crystal, space group, system, theory, remark, result, observed
MgSiS3, R-3, -, mBEEF, -, volume 17.6 Å³/atom, -
MgPO3, No. 148, -, GGA-PBEsol, -, lowest optical phonon at the zone centre (negative if imaginary) -257.9 cm⁻¹; mean electronic relative permittivity 5.084; long-wavelength refractive index (mean over directions) 2.255; birefringence (extraordinary less ordinary index) -0.079, -
CdPb5S2Se4, No. 1, on the lattice of CdHg5S2Se4, GGA-PBEsol, -, lowest optical phonon at the zone centre (negative if imaginary) 20.82 cm⁻¹, -
Al2SSe2, No. 12, -, LDA, doubtful: it includes the strain energy of another functional's geometry, energy of formation -0.92 eV/atom, -
BaAg2HfSe4, No. 23, -, GGA-PBEsol, -, volume 26.9 Å³/atom, -
Mg5ZnSe6, No. 8, -, WC, -, mean electron mass 0.17 m_e, -
Sr2InO3Cl, No. 129, -, LC-ωPBE, -, theoretical band gap 8.93 eV, -
Sr4ZnCuO6, No. 12, -, r²SCAN, -, largest spin moment on one atom 0.572 μB, -
TaNbMo2P4, No. 25, -, PET-OMAD-S (machine-learned potential), -, lowest optical phonon at the zone centre (negative if imaginary) 110.6 cm⁻¹, -
MgZn4O5, R3m, -, PET-OMAD-S+D3(BJ) (machine-learned potential), -, bulk modulus 143 GPa, -
thortveitite (Sc2Si2O7), -, +1% uniaxial strain along [001], r²SCAN, -, lattice constant a 6.499 Å; lattice constant b 8.465 Å; lattice constant c 4.735 Å; density 3.375 g/cm³; mean distance to the nearest neighbour 1.709 Å; shortest distance from Si to its first shell of neighbours 1.611 Å, "Sc2Si2O7 (C2/m): a = 6.503, b = 8.498, c = 4.682 Å (structure refinement, on the paper's own axes); unstrained Sc2Si2O7 (C2/m): density 3.39 g/cm³"
CaAg2La, No. 225, -, LDA (VWN), -, density of states within about 0.2 eV of the Fermi level 0.813 states/eV per atom; mean Fermi velocity 4.031 10⁵ m/s, -
PbSi6C, P-42m, -, MACE-MPA-0 (machine-learned potential), doubtful: it relaxed to a cell whose proportions differ from the given one's by over 8%; without LO-TO splitting, top optical phonon 501 cm-1, -
TiRu2AgAl2, Cmmm, -, GGA-PBEsol, -, lowest optical phonon at the zone centre (negative if imaginary) 124.3 cm⁻¹, -
Ga6P2AsSb3, P3m1, "+3.6% uniaxial strain along [0001], other dimensions held", GGA-PBEsol, -, "energy relative to the unstrained cell 12.22 meV/atom; uniaxial stress, positive in tension 4.286 GPa", -
GaAlAsSb, No. 156, -2.4% biaxial strain in the (0001) plane, HSE, -, theoretical smallest direct gap 1.057 eV, -
AlClIBr, P1, -, rVV10, -, mean electron mass 0.91 m_e, -
Mg3Se2Te, Imm2, -, r²SCAN, -, hole mass (harmonic mean over directions) 0.745 m_e, -
LaPt2In2B, No. 123, -, HSE, -, lowest optical phonon at the zone centre (negative if imaginary) -77.41 cm⁻¹, -
Ga3Al5Sb8, No. 160, -, GGA-PBEsol, -, theoretical smallest direct gap 0.409 eV, -
Ti5MoCN5, P3m1, -, r²SCAN, -, volume 9.7 Å³/atom, -
MgHgSn2P4, No. 82, -, GGA-PBEsol, without LO-TO splitting, top optical phonon 362 cm-1, -
RbNaBr2, No. 166, -, BEEF-vdW, -, energy of formation -1.84 eV/atom, -
Si5Ge3, No. 1, -, GGA-PBEsol, -, density of states within about 0.2 eV of the Fermi level 0.174 states/eV per atom, -